Computed values

1. PdCuSn2 in Fm-3m: PET-OMAD-S (machine-learned potential) (remark: without LO-TO splitting) top zone-centre optical mode 117 cm⁻¹
2. NbFeP in No. 216: PBEsol (remark: without LO-TO splitting) top zone-centre optical mode 327 cm⁻¹
3. CdZn2HgSeTe3 in Cm, +2% biaxial strain in the (001) plane: PBEsol (remark: without LO-TO splitting) top zone-centre optical mode 179 cm⁻¹
4. Sr4SbPBr2 in No. 119, at 2 GPa: r2SCAN (remark: without LO-TO splitting) top zone-centre optical mode 264 cm⁻¹
5. rock-salt indium arsenide, +2% biaxial strain in the (001) plane, other dimensions held: HISS (remark: without LO-TO splitting) top zone-centre optical mode 115 cm⁻¹; vs observed: unstrained InAs (zinc blende, F-43m): highest zone-centre phonon = 217.3 cm⁻¹ (300 K, Raman)
6. ordered Mg0.5Cd0.5S in No. 123, on the lattice of MgCdSe2: HSEsol (remark: without LO-TO splitting) top zone-centre optical mode 221 cm⁻¹
7. tetrarooseveltite (bismuth arsenate): PET-MAD-S 1.6 (machine-learned potential) (remark: without LO-TO splitting) top zone-centre optical mode 797 cm⁻¹
8. ScKTe2 in No. 113: r2SCAN (remark: without LO-TO splitting) top zone-centre optical mode 271 cm⁻¹
9. CdAuSn in F-43m, on the lattice of AgAuSn: HSE06 (remark: without LO-TO splitting) top zone-centre optical mode 135 cm⁻¹
10. chalcopyrite-type CuPN2: PBEsol (remark: without LO-TO splitting) top zone-centre optical mode 980 cm⁻¹
11. Sb2Te in No. 129: r2SCAN+D3(BJ) (remark: without LO-TO splitting) top zone-centre optical mode 147 cm⁻¹; vs observed: Sb2Te (P-3m1): highest zone-centre phonon = 162 cm⁻¹ (film, Raman at room temperature)
12. HfMo in No. 227: HISS (remark: without LO-TO splitting) top zone-centre optical mode 192 cm⁻¹